| compound | symmetry | system | method | atomic volume [Å3/atom] | measured |
|---|---|---|---|---|---|
| MoPd₃ | Pm3̄m | - | DFT (PBEsol) | 14.7 | - |
| TaRu | P4/mmm | - | DFT-LDA | 15.1 | volume 15.96 Å³/atom (diffraction) |
| NbW4CrN6 | P-6m2 | spins alternating (10-10) planes | DFT (PBEsol) | 10.0 | - |
| SrZrN₂ | I4̄2d | at 1.5 GPa | r2SCAN-L | 17.5 | - |